Calculated properties

Compound, Symmetry, Case, Functional, Remark, Result, measured
scandium tellurate (Sc2TeO6), P321, -, r2SCAN, -, mass per unit volume 4.88 g/cc; decomposition energy (negative if stable) -77 meV/atom; cohesive energy per atom 5.74 eV atom⁻¹, -
La2Co17, R-3m, -, "r²SCAN, harmonic", -, "lowest zone-center optical phonon frequency from r2SCAN (imaginary modes shown as negative) 54 cm^-1; highest zone-centre mode frequency from r²SCAN, neglecting LO–TO splitting 310 cm^-1; softest cell-doubling zone-boundary phonon in r2SCAN (imaginary frequencies given as negative) -79 cm^-1; r2SCAN most negative phonon frequency (0 if no imaginary modes) -79 cm^-1; upper limit of the r2SCAN phonon spectrum 310 cm^-1", -
Cu2HgGeSe2S2, C2, -, r2SCAN, -, formation energy from the elements -0.34 eV atom⁻¹, -
laihunite (Fe3Si2O8), -, -, HSE06, -, net magnetization 0.00 μB per atom, -
In2BiSe, P-3m1, (11-22) surface, r²SCAN+rVV10, -, surface energy σ 0.42 J m-2, -
MgAgSb, F-43m, -, r2SCAN, -, average volume per atom 23.0 Å³/atom, MgAgSb (I-4c2): volume = 22.27 Å³/atom (diffraction)
Th5AsS4, Immm, -, r2SCAN, -, modulus of rigidity (G) 41.4 GPa; elastic modulus 111 GPa, -
Mn4Co3, R-3, (01-12) surface, r2SCAN, -, work function Φ 4.05 eV, -
Ag3Ni4ScO12, Im-3, (1 0 0) surface, r2SCAN, -, surface energy σ 1.72 J m-2, -
Sc5Sb3S, P6_3/mcm, -, r2SCAN, -, formation energy from the elements -1.28 eV atom⁻¹, -
CaGe2O5, Pbam, -, r2SCAN, -, calculated E_gap 3.77 eV, -
K2Cu9CdV6O26, Pm, -, r²SCAN+U, -, average volume per atom 12.3 Å³/atom, -
popovite (Cu5O2(AsO4)2), -, -, HSE06, -, calculated E_gap 3.29 eV, -
Mg2ZnTe3, Cmc21, -, HSE06, -, calculated minimum direct energy gap 3.03 eV; calculated Eg^SOC 2.73 eV, -
CeZrF7, P2_1, -, r²SCAN+rVV10, -, modulus of rigidity (G) 23 GPa; elastic modulus 53 GPa, -
stannite-type silver zinc tin sulfide, -, -, the RPA on formation and cohesion (on r²SCAN's orbitals), from white Sn, RPA-calculated E_form -0.50 eV atom⁻¹, -